rhombohedral Ru2Ge3 (space group R-3c, rhombohedral), (10-10) biaxial strain, ε = +1% by DFT (PBEsol) -> strain energy per atom 2.523 meV atom⁻¹, average of the two in-plane principal stresses (tension taken as positive) 2.508 GPa
tetragonal CdMgSrSi2 (space group P42/mmc, tetragonal) by HSE06 hybrid DFT -> theoretical band-gap energy 0.00 eV
tetragonal AuNb (space group P4/mmm, tetragonal) by PET-OMat-S (machine-learned potential) -> incompressibility 174 GPa
tetragonal TaS2 (tantalum disulfide) (space group P42/mnm, tetragonal) by r2SCAN meta-GGA (remark: doubtful: it includes the strain energy of another functional's geometry) -> formation energy from the elements -1.04 eV atom⁻¹ [observed: TaS2 (P63/mmc): formation enthalpy = -354 kJ/mol (powder, Kubaschewski's thermochemical tables)]
Mg4SSe3 (space group P3m1) by PET-OMat-S (machine-learned potential) -> incompressibility 47 GPa
orthorhombic FePd3Co2 (space group Pmm2, orthorhombic) by MACE-MPA-0 (machine-learned potential) -> formation energy from the elements 0.00 eV atom⁻¹
monoclinic Cd4SnS3Se2 (space group C2/m, monoclinic) by DFT (PBEsol) -> atomic volume 21.5 Å^3/atom
triclinic V3TaB4 (space group P-1, triclinic) by SevenNet-l3i5 (machine-learned potential) -> atomic volume 9.7 Å^3/atom
orthorhombic NbRb3Se2Te2 (space group Fmm2, orthorhombic) by r²SCAN+rVV10+SOC -> atomic volume 38.9 Å^3/atom
Sn2PtS6 (space group P-3m1) by r²SCAN+rVV10 -> theoretical band-gap energy 1.08 eV
tetragonal FeRb2F5 (space group P4/mmm, tetragonal), uniaxial strain ∥ [001]: -1.5% by r2SCAN meta-GGA -> magnetic moment 0.00 Bohr magnetons per atom
orthorhombic MgSO (space group Imm2, orthorhombic) by HSE06 hybrid DFT -> density ρ 2.745 g/cm³, average nearest-neighbor distance ⟨dNN⟩ 1.791 Å, cell length a 3.704 Å, cell length b 5.482 Å, lattice parameter c 4.311 Å, mean bond length between the Mg site and its 2 nearest neighbours 2.031 Å
tetragonal SnNa2MgS4 (space group I-4, tetragonal) by HSE06 hybrid DFT (remark: doubtful: it relaxed to a cell whose proportions differ from the given one's by over 8%) -> incompressibility 30 GPa
V2WAl (space group P42/mmc) by r2SCAN meta-GGA -> atomic volume 14.3 Å^3/atom
trigonal BiZn2CdSb (space group P-3m1, trigonal), (0001) biaxial strain, ε = -1.5% by N12 -> atomic volume 24.3 Å^3/atom
tetragonal AlTa2 (space group I4/mmm, tetragonal) by r2SCAN meta-GGA -> electronic density of states near the Fermi level (within about 0.2 eV) 0.882 states/eV per atom, mean carrier speed at the Fermi energy 3.258 10⁵ m/s
trigonal Ga2Al4AsBi5 (space group P3m1, trigonal), (11-20) biaxial strain, ε = +2% by MACE-MPA-0 (machine-learned potential) -> strain energy per atom 5.598 meV atom⁻¹, average of the two in-plane principal stresses (tension taken as positive) 1.392 GPa
ZrMn3Pd12 (space group P4/mmm) by PBEsol+DMFT -> theoretical band-gap energy 0.00 eV
orthorhombic RhW (space group Pmma, orthorhombic) by N12 -> formation energy from the elements -0.16 eV atom⁻¹
tetragonal Cu8Ru (space group I4/mmm, tetragonal) by PBEsol+DMFT -> largest long-lived d-shell local moment in the paramagnetic state 0.419 μB, maximum instantaneous local moment of a d shell 1.493 μB, effective mass enhancement 1.213
orthorhombic FeLaSe3 (space group Pnma, orthorhombic) by DFT (PBEsol) -> formation energy from the elements -1.07 eV atom⁻¹
orthorhombic In2B2N3P (space group Imm2, orthorhombic) by r2SCAN meta-GGA -> theoretical Eg^dir 0.326 eV
monoclinic HfAg2Ba2S5 (space group C2/m, monoclinic) by r²SCAN+rVV10 -> atomic volume 23.5 Å^3/atom
trigonal GaBN2 (space group P3m1, trigonal) by MACE-MPA-0 (machine-learned potential) -> atomic volume 8.7 Å^3/atom